DFT results

According to LDA, famatinite Cu3SbS4 (I-42m) has an atomic volume of 19 A^3/atom. When Cu3SbS4 (I-42m) is measured, the volume is 19.55 Å³/atom (diffraction). At the r2SCAN+rVV10 level, CuHfN2 (No. 141) shows an atomic volume of 11 A^3/atom. According to PBEsol, BaCu4As2 (No. 65) has an atomic volume of 18 A^3/atom. Experimentally, BaCu4As2 (R-3m) has a volume of 18.09 Å³/atom (diffraction). At the HSE06 level, CdHgZn2S4 (No. 82) shows an atomic volume of 23 A^3/atom. At the PET-OMAD-S (machine-learned potential) level, YN (P63/mmc) shows an atomic volume of 17 A^3/atom. In the lab, YN (Fm-3m) shows a volume of 14.65 Å³/atom (diffraction). According to SevenNet-l3i5 (machine-learned potential), chalcopyrite silver thiogallate has an atomic volume of 22 A^3/atom. Experimentally, AgGaS2 (I-42d) has a volume of 21.15 Å³/atom (diffraction). According to HSE06, Zn4Al (No. 65) has an atomic volume of 17 A^3/atom. According to PBEsol, LuAlB2O6 (No. 148) has an atomic volume of 9 A^3/atom. According to r2SCAN, LiNa2BiBr6 (R3) has an atomic volume of 31 A^3/atom. At the PBEsol level, PbZnSe2 (No. 122) shows an atomic volume of 26 A^3/atom. According to MACE-MPA-0 (machine-learned potential), NbZr3C4 (No. 47) has an atomic volume of 13 A^3/atom. According to r2SCAN+D3(BJ), CaLaAsTe (R3m) has an atomic volume of 31 A^3/atom. According to PBEsol, potassium hydrogen sulfide (No. 11) ((001)-plane biaxial strain: +1.2%) has an atomic volume of 23 A^3/atom. At the r2SCAN level, Nb2PtCu (I4/mmm) shows an atomic volume of 16 A^3/atom. According to r2SCAN, Cd2ZnSe3 (No. 9) has an atomic volume of 27 A^3/atom. At the r2SCAN level, Sc6Sn2SiTe3 (No. 12) (at 0.5 gigapascals) shows an atomic volume of 25 A^3/atom.